Computed values

Q: What does r2SCAN give for Ba2Fe2O7 (Fd-3m) (on the lattice of Ba2Ru2O7)?
A: The mean distance to the nearest neighbour is 2.074 Å and the mean distance from the Fe site to its 6 nearest neighbours is 1.984 Å.

Task: estimate the HSE06+D3(BJ) result for C₁₀H₆S₂ (P1̄, #2).
Answer: calculated smallest direct gap 3.183 eV

Task: estimate the r2SCAN-L result for Nb3Cr (P63/mmc).
Answer: formation energy 0.16 eV/atom

Task: estimate the PBEsol result for rocksalt indium monoarsenide (on the lattice of InP).
Answer: density of states within about 0.2 eV of the Fermi level 0.484 states/eV per atom, mean Fermi velocity 9.220 10⁵ m/s, shear modulus (Hill average) 39.68 GPa, Young's modulus (Hill average) 107.0 GPa, elastic constant C11 248.7 GPa and elastic constant C12 52.40 GPa
As measured, unstrained InAs (F-43m) has a shear modulus of 28 GPa and a Young's modulus of 74 GPa.

Task: estimate the PBEsol result for Ca5Ga4Pb (P4/mmm).
Answer: formation energy -0.47 eV/atom

Task: estimate the HSE06 result for aluminium tetraoxycarbide (Cmc2₁, #36) (-0.5% uniaxial strain along [100]).
Answer: onset of strong absorption (10 per μm) 6.361 eV, reflectance at 589 nm 7.204 %, refractive index at 589 nm 1.734, extinction coefficient at 589 nm 0.000, refractive index at 193 nm 2.096 and extinction coefficient at 193 nm 0.157
As measured, unstrained Al4CO4 (orthorhombic) has a refractive index of 1.985 (at 589 nm, least principal value).

Task: estimate the LDA result for VKCs₂Br₆ (Fm3̄m, #225) (spins ferromagnetic).
Answer: spin polarisation near the Fermi level 100 % and largest spin moment on one atom 1.910 μB

Q: What does PBEsol give for Si₃GeC₄ (Cm, #8) (Cm order with 33% unlike pairs)?
A: The formation energy is -0.11 eV/atom.

Task: estimate the PET-OMAD-S (machine-learned potential) result for Sn2Ge5Te7 (R-3m).
Answer: elastic constant C44 51.31 GPa, Poisson's ratio (Hill average) 0.254, longitudinal speed of sound in a polycrystal 3.655 km/s, transverse speed of sound in a polycrystal 2.098 km/s and elastic Debye temperature 231.1 K

Task: estimate the LDA result for fluorite-type silicon(IV) oxide (Fm3̄m, #225).
Answer: energy relative to the Pa-3 structure 731.0 meV/atom

Task: estimate the PET-MAD-S 1.6 (machine-learned potential) result for HgLi₂SiSe₃Te (Cm, #8).
Answer: formation energy -0.77 eV/atom

Task: estimate the PET-OMat-S (machine-learned potential) result for Hg₅PbS₄Se₂ (P3m1, #156).
Answer: formation energy -0.17 eV/atom

Task: estimate the PBE0 result for Al₁₀MgO₁₆ (R3m, #160) (-1.6% uniaxial strain along [1-100]).
Answer: calculated band gap 7.41 eV

Q: What does PBEsol give for SnCd₂La₅ (I4/mcm, #140) (-1.2% biaxial strain in the (001) plane)?
A: The density of states within about 0.4 eV of the Fermi level is 1.280 states/eV per atom, the energy relative to the unstrained cell is 1.701 meV/atom and the mean in-plane stress, positive in tension is -0.836 GPa.

Task: estimate the rVV10 result for C₁₆H₂₂O₈ (P1̄, #2) (at 3 GPa) (remark: without LO-TO splitting).
Answer: highest zone-center phonon frequency 3105 cm-1

Task: estimate the r2SCAN+rVV10 result for C₆H₈N₂O₂ (P2₁/c, #14) (at 8 GPa).
Answer: volume 6.7 Å³/atom
When C6H8N2O2 (P21/c) at ambient pressure is measured, the volume is 9.31 Å³/atom (293 K, diffraction).

Q: What does r2SCAN give for NbTiCr₂N₄ (Cm, #8)?
A: The volume is 9.6 Å³/atom.

Q: What does BLYP give for AgAu (P2₁/m, #11) (remark: doubtful)?
A: The mean Fermi velocity is 11.17 10⁵ m/s.

Q: What does TM give for Zr₄CN (Cmmm, #65)?
A: The density of states within about 0.2 eV of the Fermi level is 0.616 states/eV per atom.

Task: estimate the PBEsol result for WPbBa₂O₆ (C2/m, #12).
Answer: density 7.966 g/cm³, mean distance to the nearest neighbour 2.129 Å, lattice constant a 10.38 Å, lattice constant b 6.002 Å, lattice constant c 6.178 Å and β of the conventional cell 124.4 °

Q: What does PET-OMAD-S (machine-learned potential) give for PdV₅ (C2/m, #12) (-1.5% biaxial strain in the (001) plane)?
A: The energy relative to the unstrained cell is 4.298 meV/atom and the mean in-plane stress, positive in tension is -3.564 GPa.

Q: What does PBEsol+SOC give for NpPt2 (Fd-3m)?
A: The net magnetic moment is 1.16 μB/atom.

Q: What does SOGGA11 give for Al₅Ir₂NiCo₂ (P1, #1) (P1 order) (remark: doubtful: it includes the strain energy of another functional's geometry)?
A: The energy relative to the Cm order is 2.614 meV/atom.

Task: estimate the PBEsol result for ZrLaNO₂ (Pmma, #51) (on the lattice of LaTiNO2) (remark: doubtful).
Answer: hole mass (harmonic mean over directions) 0.521 m_e

Task: estimate the r2SCAN+D3(BJ) result for Ga₅In₃Se₅S₃ (P3m1, #156).
Answer: volume 25.1 Å³/atom

Task: estimate the PBEsol+DMFT result for Ni₂CoFe (I4/mmm, #139) (+1.2% biaxial strain in the (001) plane).
Answer: largest lasting moment of a d shell in the paramagnet 2.368 μB and largest instantaneous moment of a d shell 2.658 μB

Task: estimate the PET-OMat-S (machine-learned potential) result for Te (Pm-3m) (at 1.5 GPa).
Answer: volume 31.8 Å³/atom
Experiment gives Te (P3121) at ambient pressure a volume of 33.99 Å³/atom (diffraction).

Q: What does PBEsol give for CdBeGeO₄ (I4̄, #82)?
A: The elastic Debye temperature is 433.9 K.

Q: What does HSE06 give for FeCaSrBeO₆ (F4̄3m, #216)?
A: The calculated band gap is 0.00 eV.

Task: estimate the PET-OMAD-S (machine-learned potential) result for MgZn₇Se₇Te (P3m1, #156).
Answer: elastic constant C44 19.28 GPa, Poisson's ratio (Hill average) 0.319, longitudinal speed of sound in a polycrystal 4.149 km/s, transverse speed of sound in a polycrystal 2.141 km/s and elastic Debye temperature 249.0 K

Task: estimate the rVV10 result for As₂SeSBr₂ (Pm, #6).
Answer: lowest optical phonon at the zone centre (negative if imaginary) 16.55 cm⁻¹

Task: estimate the r2SCAN result for Cu₄S (P4̄2₁c, #114) (remark: doubtful).
Answer: density of states within about 0.4 eV of the Fermi level 0.190 states/eV per atom